{"formula": "RhPt3", "sg": "Pmmm", "xc": "r²SCAN", "density of states within about 0.2 eV of the Fermi energy [states/eV per atom]": 1.797, "Hill shear modulus [GPa]": 83.10, "E_Hill [GPa]": 226.5, "Poisson's ratio (Voigt–Reuss–Hill average)": 0.363, "longitudinal sound velocity v_l (polycrystalline) [km/s]": 4.496, "transverse elastic wave velocity in the polycrystal [km/s]": 2.085, "measured": "RhPt3 (alloy, Fm-3m): Young's modulus = 201.3 GPa (compiled from Darling)"}
{"formula": "CaSn", "sg": "Cmcm", "xc": "GGA-PBEsol", "remark": "without LO-TO splitting", "ω_max(Γ) [1/cm]": 183}
{"formula": "rhombohedral Ag2SnSb2 (silver tin antimonide)", "sg": "R-3m, rhombohedral", "xc": "HLE17", "density of states within about 0.2 eV of the Fermi energy [states/eV per atom]": 0.484}
{"formula": "beta-gallium(III) selenide", "case": "(010)-plane biaxial strain: +4.5%, cell clamped out of plane", "xc": "LDA", "strain energy per atom [meV atom⁻¹]": 26.56, "direction-averaged in-plane stress σ_ip (positive for tension) [GPa]": 3.686}
{"formula": "monoclinic TiW3 intermetallic", "sg": "P2/m, monoclinic", "xc": "HSE", "remark": "doubtful: it includes the strain energy of another functional's geometry", "E_f [eV per atom]": -0.03}
{"formula": "Ca2LaTaO6", "sg": "R-3", "case": "on the lattice of Sr2LaTaO6", "xc": "GAM", "remark": "without LO-TO splitting", "ω_max(Γ) [1/cm]": 674}
{"formula": "CsCdCl3", "sg": "P63/mmc", "xc": "r²SCAN", "density [g/cm³]": 3.799, "nearest-neighbor distance averaged over all atoms [Å]": 2.853, "cell parameter a [Å]": 7.394, "unit cell dimension c [Å]": 6.493, "⟨d⟩ from the Cs site to its 12 NNs [Å]": 3.806}
{"formula": "rhombohedral Li7TaO6 (lithium tantalum oxide)", "sg": "R3, rhombohedral", "xc": "PET-OMat-S+D3(BJ) (machine-learned potential)", "volume [Å^3/atom]": 9.0}
{"formula": "Ir4NiSi2", "sg": "R-3m", "case": "+4.5% biaxial strain in the (0001) plane", "xc": "vdW-DF2", "density of states within about 0.2 eV of the Fermi energy [states/eV per atom]": 0.659}
{"formula": "monoclinic W2AlGaS8 (tungsten aluminum gallium sulfide)", "sg": "Cm, monoclinic", "case": "applied [010]–[100] shear of +6.75%", "xc": "r²SCAN", "remark": "doubtful: the gap is so narrow that the bands may be crossed or inverted", "computed minimum direct energy gap [eV]": 0.577}
{"formula": "InGa2AlSb4", "sg": "P-42m", "xc": "GGA-PBEsol", "volume [Å^3/atom]": 30.1}
{"formula": "trigonal Zr2NbVN4 (zirconium niobium vanadium nitride)", "sg": "P3m1, trigonal", "xc": "GGA-PBEsol", "single-crystal elastic constant C44 [GPa]": 107.1, "Poisson's ratio (Voigt–Reuss–Hill average)": 0.287, "longitudinal sound velocity v_l (polycrystalline) [km/s]": 8.027, "transverse elastic wave velocity in the polycrystal [km/s]": 4.388, "θ_D from the mean sound velocity [K]": 663.5}